thortveitite-type Sc2Ge2O7, vanadium at the germanium position, doped with 25% vanadium
functional: HISS
calculated largest gap near E_F: 4.238 eV
calculated energy separation between the highest filled and lowest empty states: 4.238 eV
total spin magnetic moment of the cell: 1 μ_B
highest spin moment of any atom: 0.807 μ_B

ordered PtS0.75Se1.25, tin at the platinum position (Sn_{Pt}) (site 3 of 4) in a sheet, 1-in-12 replacement
functional: HSE12s
calculated largest gap near E_F: 2.121 eV
calculated energy separation between the highest filled and lowest empty states: 2.121 eV

B1 GaN
functional: PBEsol
calculated largest gap near E_F: 0.542 eV
calculated energy separation between the highest filled and lowest empty states: 0.542 eV
observed: GaN (P63mc): band gap 3.3 eV (298 K)

cubic perovskite SrTiO3, barium at the strontium position (Ba_{Sr}), 1-in-8 replacement
functional: LDA
calculated largest gap near E_F: 1.774 eV
calculated energy separation between the highest filled and lowest empty states: 1.774 eV
observed: undoped SrTiO3 (Pm-3m): band gap 3.2 eV (bulk)

ordered Sr0.75Ca0.25S (Cmmm), arsenic at the sulfur position (As_{S}) (next to 1 Ca and 5 Sr), 1-in-16 replacement
functional: PBEsol
calculated largest gap near E_F: 1.550 eV
calculated energy separation between the highest filled and lowest empty states: 0.000 eV

NaAg3ZrSe4 (P-43m), lead at the sodium position (Pb_{Na}), 1-in-4 replacement
functional: TASK
calculated largest gap near E_F: 2.422 eV
calculated energy separation between the highest filled and lowest empty states: 0.000 eV

KRhO2 (R-3m), nitrogen at the oxygen position (N_{O}), doped with 7.14% nitrogen
functional: HSE06
calculated largest gap near E_F: 1.852 eV
calculated energy separation between the highest filled and lowest empty states: 1.852 eV
total spin magnetic moment of the cell: 1 μ_B
highest spin moment of any atom: 0.380 μ_B

Mg3Pb3P2TeO14 (P321)
functional: ωB97X
calculated largest gap near E_F: 9.565 eV
calculated energy separation between the highest filled and lowest empty states: 9.565 eV
observed: band gap 4.96 eV (trigonal)

SrPb2O2Cl2 (C2/m), neutral oxygen vacancy (V_{O}), 28-atom supercell
functional: HSE06
calculated largest gap near E_F: 1.764 eV
calculated energy separation between the highest filled and lowest empty states: 1.691 eV

LiAgAl2Se4 (I-4)
functional: HSE06
calculated largest gap near E_F: 3.149 eV
calculated energy separation between the highest filled and lowest empty states: 3.149 eV

β-Li3TaO4 (C2/c), Ge substituting for Ta, 1 in 4
functional: DD-r2SCANH
remark: doubtful
calculated largest gap near E_F: 3.598 eV
observed: undoped Li3TaO4 (C2/c): smallest direct gap 4.85 eV (diffuse reflectance)

wurtzite BP (P63mc), Sb substituting for P, 1 in 36
functional: LDA
calculated largest gap near E_F: 0.892 eV
calculated energy separation between the highest filled and lowest empty states: 0.892 eV
observed: undoped BP (zincblende, F-43m): band gap 2.1 eV (300 K)

cubic CaSiO3 perovskite (Pm-3m)
functional: BLYP
calculated largest gap near E_F: 3.239 eV
calculated energy separation between the highest filled and lowest empty states: 3.239 eV

ordered MgSe0.5Te0.5 (P4/mmm), antimony at the selenium position (Sb_{Se}), doped with 12.5% antimony
functional: HSE06
calculated largest gap near E_F: 0.479 eV
calculated energy separation between the highest filled and lowest empty states: 0.000 eV

Ag2SnTe3 (Fdd2), iodine at the tellurium position (I_{Te}) (site 1 of 3), 1-in-12 replacement
functional: HSE06
calculated largest gap near E_F: 0.387 eV
calculated energy separation between the highest filled and lowest empty states: 0.000 eV
observed: undoped Ag2SnTe3 (phase not stated): band gap 0.08 eV (thermal gap, transport)

LiLa2FeO6 (R-3), Ti substituting for Fe, 1 in 4
functional: HSE06
remark: not the ground state
calculated largest gap near E_F: 2.088 eV
calculated energy separation between the highest filled and lowest empty states: 0.323 eV
highest spin moment of any atom: 2.726 μ_B